Ir3MnSc2 (P63/mmc, #194)
functional: r2SCAN
magnitude of the spin contribution to the manganese magnetic moment in the presence of SOC: 3.20 Bohr magnetons

Rb3Sb2Sc (Ibam, #72)
functional: HSE06
calculated energy band gap: 1.43 eV

Pd2Pt4In2B (I4/mmm)
functional: r2SCAN
remark: metallic, and in good metals electrons carry most of the heat
Pugh's ductility index (B/G): 6.52
v_l: 3.99 km s⁻¹
sound velocity v_T (shear mode): 1.42 km s⁻¹
Debye sound velocity v_D: 1.62 km s⁻¹
Debye temperature: 194 K
glass limit of κ_lat: 0.62 W m⁻¹ K⁻¹

Ca2Ga9Ni3 (C2/c, #15)
functional: r2SCAN
ρ × λ (worst axis): 40.4 ×10⁻¹⁶ Ω m²

C18H10O3S3 (P-1)
functional: r2SCAN+rVV10
effective electron mass at 11° to the a* axis: 2.6 m0
m_e* at 5° from b: 5.2 m0
electron effective mass in a direction tilted 4 degrees from the perpendicular to the ab plane: 38 m0

Y2Pt4Ga3Al (P-4m2)
functional: r2SCAN
L*: 79
color coordinate a*: -1
CIE b*: 17
CIELAB chroma C*: 17

BaBe2H6 (C2/c, #15)
functional: r2SCAN
E above hull: 46 meV atom⁻¹
cohesive energy E_c: 2.96 eV/atom
mass per unit volume: 2.84 g/cm³

Mg2Sb3Sr2 (C2/m, #12)
functional: r2SCAN+rVV10
electron band mass: 0.50 m0

F11Hf2NaV (C2/m, #12)
functional: r2SCAN+U
largest local spin moment inside an integration sphere: 2.28 Bohr magnetons

Ag2STe2 (C2/m, #12)
functional: r2SCAN+rVV10
optical absorption per unit volume of a small spherical particle in water between 400 and 700 nm: 13 μm²/μm³
optical absorption per unit volume of a small spherical particle in water between 700 and 1350 nm: 17 μm²/μm³

Pt7Sc3Si4 (C2/m, #12)
functional: r2SCAN
46 component of the elastic stiffness tensor in Voigt notation: 1.1 GPa

Ga2Pd5Yb (I4/mmm, #139)
functional: r2SCAN
Fermi-level density of states g(E_F) in the presence of SOC: 0.92 per eV per atom

GdLa2Mg3PtRh2 (Amm2, #38)
functional: r2SCAN
La 5d contribution to N(E_F) in states per eV per La atom: 0.87
La 4f contribution to N(E_F) in states per eV per La atom: 0.091
Gd 5d contribution to N(E_F) in states per eV per Gd atom: 0.83
Gd 4f contribution to N(E_F) in states per eV per Gd atom: 0.035
Rh 4d contribution to N(E_F) in states per eV per Rh atom: 0.26
Pt 5d contribution to N(E_F) in states per eV per Pt atom: 0.12

CdI2-type NiTe2
functional: r2SCAN+rVV10
compression modulus: 55 GPa
observed: bulk modulus 53.3 GPa (synchrotron powder XRD at room temperature)

AgCNH2S2 (I-42d, #122)
functional: r2SCAN
mean Bader basin volume V_Bader of Ag: 20.2 Å³
mean Bader basin volume V_Bader of C: 8.9 Å³
mean Bader basin volume V_Bader of N: 16.1 Å³
mean Bader basin volume V_Bader of H: 2.7 Å³
mean Bader basin volume V_Bader of S: 23.2 Å³

V3Ga2Al (Cmmm)
functional: r2SCAN
intraband plasma frequency: 3.88 eV
rms band velocity at the Fermi level: 4.07 ×10⁵ m/s
ρλ: 14.3 ×10⁻¹⁶ Ω m²
ħω_p,min: 3.63 eV
plasma frequency along the direction where it is highest: 4.26 eV
product of resistivity and electron mean free path along the most favourable axis: 11.4 ×10⁻¹⁶ Ω m²

Nb2CuSi2 (C2/m)
functional: r2SCAN
44 component of the elastic stiffness tensor in Voigt notation: 121 GPa
55 component of the elastic stiffness tensor in Voigt notation: 95.7 GPa
66 component of the elastic stiffness tensor in Voigt notation: 122 GPa
15 component of the elastic stiffness tensor in Voigt notation: 6.5 GPa
25 component of the elastic stiffness tensor in Voigt notation: 2.0 GPa
35 component of the elastic stiffness tensor in Voigt notation: -9.8 GPa

Fe4Ir7Ni (P-3m1, #164)
functional: r2SCAN
local magnetic moment on Ni: 0.87 Bohr magnetons

InPt4Rh4 (I4/mmm, #139)
functional: r2SCAN
L*: 88
color coordinate a*: -1
CIE b*: 3
CIELAB chroma C*: 3

Sr2CuAu6Si (R-3m)
functional: r2SCAN
E_form: -0.49 eV/atom

Ni3O4 (Cmmm, #65)
functional: r2SCAN+U
m_h* along b: 1.6 m0
hole effective mass along [100]: 2.3 m0
c-axis hole effective mass: 2.5 m0

AgAl3Sc4 (I4/mmm, #139)
functional: r2SCAN
ε″ (interband, 3 eV): 12
ε″ (interband, 5 eV): 7.2

GeSbZr4 (P4/mcc, #124)
functional: r2SCAN
intraband plasma frequency: 3.13 eV
rms band velocity at the Fermi level: 4.53 ×10⁵ m/s
ρλ: 25.1 ×10⁻¹⁶ Ω m²
ħω_p,min: 1.73 eV
plasma frequency along the direction where it is highest: 4.83 eV
product of resistivity and electron mean free path along the most favourable axis: 11.7 ×10⁻¹⁶ Ω m²

CSi2Y6 (P21/c, #14)
functional: r2SCAN
Y 4d contribution to N(E_F) in states per eV per Y atom: 0.76
Si 3p contribution to N(E_F) in states per eV per Si atom: 0.12
C 2p contribution to N(E_F) in states per eV per C atom: 0.090